Within r²SCAN, Y3Cu2 (space group Cmmm, No. 65) (remark: the crystal is unstable) is found to have an energy released on H2 uptake of 2.57 eV per molecule.
BiInS2 (space group P2_1/m, No. 11) was studied in the RPA on formation and cohesion (on r2SCAN's orbitals), where its atomisation energy per atom within the random phase approximation (RPA) equals 3.14 eV atom⁻¹.
A (1 2 1)-oriented surface of D0a TiCu3 was studied in r²SCAN, where its surface energy γ equals 1.96 J/m2.
Within r²SCAN, Fe3Pt4Cu (space group P4/mmm, No. 123) is found to have a largest atom-resolved magnetic moment of 3.31 Bohr magnetons, a net magnetization of 1.15 T, a magnitude of the spin polarization at the Fermi level of 50 % and an energy gain of the FM state over the most stable alternative spin configuration of 6 meV per magnetic atom.
Mn9Fe4Ga11 (space group Cmmm, No. 65) was studied in r²SCAN, where its V/N equals 14.0 A^3/atom.
Mn2Fe3Ga3 (space group C2/m, No. 12) was studied in r²SCAN, where its magnetic moment equals 0.00 Bohr magnetons per atom.
Sc3Ir4Zn (space group P4/mmm, No. 123) was studied in r²SCAN, where its theoretical density equals 12.76 g/cm³, its energy relative to competing phases equals 3 meV per atom, its atomization energy per atom equals 6.17 eV atom⁻¹ and its electronic density of states at the Fermi level N(E_F) equals 0.26 per eV per atom.
Within HSE, Rb2KInF6 (space group Fm-3m, No. 225) is found to have a calculated band gap E_g of 7.52 eV.
Within r2SCAN+rVV10, the (010) surface of Cu2SnSeS2 (space group Cmc21) is found to have a work function Φ of 5.20 eV.
GaAl2N3 (space group Cm, No. 8) was studied in r²SCAN, where its theoretical density equals 4.27 g/cm³, its energy relative to competing phases equals 6 meV per atom and its atomization energy per atom equals 5.36 eV atom⁻¹.
Within r²SCAN, a (1 0 -1)-oriented surface of Na3InZrSiO4(PO4)2 (space group Cc, No. 9) is found to have a surface energy γ of 0.88 J/m2.
Within r²SCAN, Sr2EuBiO6 (space group P21/c) is found to have a V/N of 15.2 A^3/atom.
Within r²SCAN, Ni7Pd3 (space group C2/m) is found to have a theoretical density of 10.11 g/cm³, an energy relative to competing phases of 47 meV per atom, an atomization energy per atom of 4.45 eV atom⁻¹ and an electronic density of states at the Fermi level N(E_F) of 1.15 per eV per atom.
Within r²SCAN, VAu2 (space group Immm) is found to have an E_form of -0.17 eV atom⁻¹.
potassium tetrachloroplumbate(II) (K2PbCl4) (space group Pbam, No. 55) was studied in r²SCAN, where its magnetic moment equals 0.00 Bohr magnetons per atom.
Within r²SCAN, Ca3Al3N5 (space group P-1, No. 2) is found to have a theoretical density of 3.10 g/cm³, an energy relative to competing phases of -6 meV per atom and an atomization energy per atom of 5.12 eV atom⁻¹.
Within HSE, Gd6NiTe2 (space group P-62m) is found to have a calculated band gap E_g of 0.00 eV.
Within r²SCAN, Sc3Ni3Ga (space group Cmcm, No. 63) is found to have a V/N of 16.0 A^3/atom.
In the lab, MgSeO4 (phase not stated) shows a formation enthalpy of -968.51 kJ/mol (298 K). Within r²SCAN, magnesium selenate (MgSeO4) (space group Pnma, No. 62) is found to have an E_form of -1.56 eV atom⁻¹.
Within r2SCAN+rVV10, SbAs3Te6 (space group P21/m) is found to have a rigidity modulus of 9 GPa and an E of 23 GPa.
Within Boltzmann transport with scattering in proportion to the density of states (r2SCAN's bands fitted to HSE06's, with spin-orbit coupling), Na2ZnSn3 (space group Cm, No. 8) (temperature: 300, bands: hse06) is found to have a thermopower of the undoped material at 300 K with DOS-proportional scattering of 1 μV K⁻¹.
Within r²SCAN, the (110) surface of Nb3Ir (space group Pm-3n) is found to have a surface energy γ of 2.92 J/m2.
Sr2Pb2CuFeO6 (space group Pnc2, No. 30) was studied in r2SCAN+U, where its largest atom-resolved magnetic moment equals 3.86 Bohr magnetons, its net magnetization equals 0.00 T and its energy gain of the FM state over the most stable alternative spin configuration equals -215 meV per magnetic atom.
As measured, KLiTe (P4/nmm) has a volume of 30.12 Å³/atom (diffraction). Within r²SCAN, KLiTe (space group P4/nmm, No. 129) is found to have a V/N of 30.1 A^3/atom.